Computed values

compound & symmetry & case & method & result & experimental value \\
\hline
PtHgPb4 & I422 & - & GGA-PBE & volume 27.0 Å³ per atom & - \\
rutile magnesium fluoride & P4_2/mnm & - & GGA-PBE & density 3.038 g/cm³; mean distance to the nearest neighbour 2.015 Å; lattice constant a 4.694 Å; lattice constant c 3.090 Å; mean distance from the Mg site to its 6 nearest neighbours 2.020 Å & density 3.18 g/cm³ (sellaite), a = 4.623, c = 3.052 Å (rutile, tetragonal, 300 K, synchrotron powder XRD) \\
Pb2SSe & R-3m & - & GGA-PBE & density 7.646 g/cm³; mean distance to the nearest neighbour 3.037 Å & - \\
In2Al3P2As3 & R3m & -1.5% biaxial strain in the (11-20) plane & GGA-PBEsol & hole mass (harmonic mean over directions) 0.232 m_e; energy relative to the unstrained cell 4.708 meV/atom; mean in-plane stress, positive in tension -2.102 GPa & - \\